At the GGA-PBE level, SiO2 [P3121] (9 GPa) shows an enthalpy relative to the rutile phase of 44.55 meV/atom.
At the revPBE level, Co3NiSi8 [Cmmm] shows a cell volume per atom of 13.2 Å³ per atom.
At the r²SCAN level, Ta4AlC3 [P63/mmc] ((0001)-plane biaxial strain: +2.4%) shows a D(E) averaged from about 0.4 eV below to about 0.4 eV above E_F of 0.296 states/eV per atom and a mean biaxial stress (tension positive) of 11.29 GPa.
According to DFT-LDA, LiGaO2 [P4/mmm] (ε = +1.6% along [001], all other strain components zero) has an electron effective mass of 0.19 mₑ.
At the DFT-LDA level, Pb4S2SeTe [P3m1] shows a minimum optical phonon frequency ω_min at the Γ point (imaginary modes negative) of 22.15 cm-1.
When Ge (Fd-3m) is measured, the volume is 22.63 Å³/atom (diffraction). According to GGA-PBE, 4H-Ge [P63/mmc] has a cell volume per atom of 23.8 Å³ per atom.
At the GGA-PBEsol level, NaH2AlCO5 [Imma] (+2% uniaxial strain along [001]) (remark: doubtful) shows an electron effective mass of 1.53 mₑ.
At the r²SCAN level, TaNb3C4 [Pmmm] shows a D(E) averaged from about 0.2 eV below to about 0.2 eV above E_F of 0.333 states/eV per atom.
At the PBE+U level, Na2VSi3O9 [R3] shows an enthalpy of formation of -2.87 eV/atom.
According to r²SCAN, a nanosheet of Cr2I2ClBr3 (ε_biax = -0.5% in plane) has a computed band gap of 1.74 eV.
At the PET-MAD-S 1.6 (machine-learned potential) level, a nanosheet of CdBr2 (constrained to the CdCl2 lattice) (remark: without LO-TO splitting) shows a highest optical phonon frequency at Γ of 188 cm-1.
At the PET-OMat-S (machine-learned potential) level, LaSi2 [P6/mmm] shows a minimum optical phonon frequency ω_min at the Γ point (imaginary modes negative) of 99.18 cm-1.
When unstrained GeO2 (P42/mnm) is measured, the volume is 9.23 Å³/atom (diffraction). According to rigid-ion Morse (force field), rutile GeO2 [P42/mnm] (+1.2% biaxial strain in the (001) plane) has a cell volume per atom of 9.6 Å³ per atom.
At the GGA-PBEsol level, Ge2ZrSnO6 [R3m] ((10-10)-plane biaxial strain: +2%) shows a cell length c of 14.89 angstrom, a mass per unit volume of 5.286 g cm⁻³, a ⟨d_NN⟩ of 2.003 angstrom, a minimum first-shell distance around O of 1.994 angstrom, a maximum first-shell O–neighbour separation r_max of 2.221 angstrom and an out-of-plane strain normal to (10-10) of -1.736 %.
According to GGA-PBE, RhAg2Cu2Al5 [Cm] (strained +4.5% in shear between [001] and [010]) has a D(E) averaged from about 0.2 eV below to about 0.2 eV above E_F of 0.263 states/eV per atom, a strain energy per atom of 4.686 meV/atom and a τ_shear of 2.112 GPa.
At the GGA-PBE level, Cs2NaBiI6 [Fm-3m] (-0.75% biaxial strain in the (111) plane) shows a strain energy per atom of 0.307 meV/atom and a mean biaxial stress (tension positive) of -0.123 GPa.